Crystal	Symmetry	Case	Method	Remark	Result	observed
YAlO₃ perovskite	-	-	DFT-PBEsol	-	enthalpy of formation -3.43 eV atom⁻¹	formation enthalpy -1813.4 kJ/mol (perovskite, 298 K)
beta′-TaRu	-	started as Cmmm	PET-OMAD-S (machine-learned potential)	-	enthalpy of formation -0.31 eV atom⁻¹	-
Ga2Al3P2As3	Cm	+1.2% biaxial strain in the (001) plane	DFT-PBE	-	length of lattice vector a 20.99 Å; lattice parameter b 4.042 Å; cell length c 5.581 Å; theoretical density 3.698 g cm⁻³; avg. NN distance rNN 2.429 Å; smallest first-neighbour distance of phosphorus 2.402 Å	-
Al₂PAs	R3m	-	AM05	-	directional harmonic mean hole mass ⟨1/mh*⟩⁻¹ 0.276 m0	-
CoRu₂Ni	P3m1	-	PET-OMat-S (machine-learned potential)	-	isotropic shear modulus μ (Hill approximation) 116.2 GPa; VRH Young's modulus 298.3 GPa; elastic constant C11 407.5 GPa; elastic constant C12 154.4 GPa; elastic constant C13 132.7 GPa; elastic constant C33 411.1 GPa	-
WMo₃	P2/m	-	DFT (LDA)	-	density of states within about 0.2 eV of the Fermi energy 0.591 states/eV per atom	-
HfZrN	Cmmm	-0.8% biaxial strain in the (100) plane	DFT-PBEsol	-	maximum distance from N to its first-shell neighbors 2.234 Å; strain perpendicular to the (100) plane 0.451 %	-
Co₂PtNiSi₄	Pm	-0.5% biaxial strain in the (001) plane	PET-OMat-S (machine-learned potential)	-	V/N 12.7 Å^3/atom	-
TaW₃C₂N₂	Pmm2	-	DFT-PBEsol	-	V/N 10.3 Å^3/atom	-
HfPtS₂Se₂	Pm	+4.5% shear strain between [010] and [100]	PET-OMat-S+D3(BJ) (machine-learned potential)	-	lowest optical phonon frequency at Γ (imaginary shown as negative) 62.80 cm-1	-
ScGa3O6	Cm	-	DFT-PBE	-	theoretical density 5.011 g cm⁻³; avg. NN distance rNN 1.900 Å; length of lattice vector a 12.73 Å; lattice parameter b 3.145 Å; cell length c 5.953 Å; cell angle beta (conventional cell) 103.2 deg	-
CsRbMnF₄	Pna2₁	-	DFT-r2SCAN	-	net magnetic moment μ 0.00 μB per atom	-
Cd₃ZnS₃Se	R3m	-	PBEsol+D3	-	V/N 23.2 Å^3/atom	-
SrCaTiO₄	I4mm	-	DFT-PBE	-	directional harmonic mean hole mass ⟨1/mh*⟩⁻¹ 1.481 m0	-
SnCdSe₂	-	two-dimensional crystal	DFT-PBE	-	enthalpy of formation -0.36 eV atom⁻¹	-
Cu₂BiS₃	P2₁/c	-0.75% uniaxial strain along [100]	DFT-PBEsol	-	length of lattice vector a 6.762 Å; lattice parameter b 6.601 Å; cell length c 12.84 Å; theoretical density 5.721 g cm⁻³; avg. NN distance rNN 2.263 Å; smallest first-neighbour distance of sulfur 2.124 Å	-
MoP	Pnma	-	PET-MAD-S 1.6 (machine-learned potential)	-	V/N 14.5 Å^3/atom	MoP (P-6m2): volume 14.35 Å³/atom (diffraction)
Co₂Ni₃Si₁₀	C2/m	+2% biaxial strain in the (001) plane	GFN1-xTB (tight binding)	-	V/N 14.5 Å^3/atom	-
Ti₃SiO₈	P2/m	-	DFT-HSE06	-	theoretical energy gap 3.09 eV	-
YNbSi₂	Pmc2₁	-	PET-OMAD-S (machine-learned potential)	-	V/N 17.6 Å^3/atom	-
InGa2PBi2	I-4m2	-	DFT-PBE	-	lowest optical phonon frequency at Γ (imaginary shown as negative) 24.37 cm-1	-
ZB InP	-	+2% biaxial strain in the (001) plane, other dimensions held	DFT-HSE06	-	theoretical energy gap 1.02 eV	unstrained InP (sphalerite, F-43m): band gap 1.35 eV (at Γ)
Pb₂TiZrO₆	I4mm	-	DFT-r2SCAN	-	theoretical energy gap 2.60 eV	-
AlBNSb	P3m1	-	DFT-r2SCAN	doubtful: it includes the strain energy of another functional's geometry	enthalpy of formation 0.21 eV atom⁻¹	-
Cd2STe	P3m1	+4.5% biaxial strain in the (0001) plane, other dimensions held	DFT-PBEsol	-	strain energy 34.88 meV/atom; average in-plane normal stress (+ tensile, − compressive) 4.021 GPa	-
alpha-NaS	P6̄2m	-1% uniaxial strain along [1-100]	HSE06@PBE	-	theoretical energy gap 1.83 eV	-
YSc2AlN4	Pmm2	-	WC	-	theoretical energy gap 0.23 eV	-
CsCuCoF₆	Imma	-	PBE+U	-	largest atomic spin magnetic moment 3.150 μB	-
Cd₂Zn₂Se₃Te	Cm	-4.5% biaxial strain in the (001) plane, other dimensions held	HSE06@PBE	-	theoretical energy gap 1.18 eV	-
Pb₃C₂Ge	P3m1	-	WC	-	density of states within about 0.4 eV of the Fermi energy 0.228 states/eV per atom	-
Ta₃NbO₁₀	Amm2	-1.2% biaxial strain in the (001) plane	HSE06@PBE	-	theoretical energy gap 4.76 eV	-
YSc₂InN₄	I4̄m2	+1.5% biaxial strain in the (001) plane, other dimensions held	HSEsol	-	theoretical energy gap 1.80 eV	-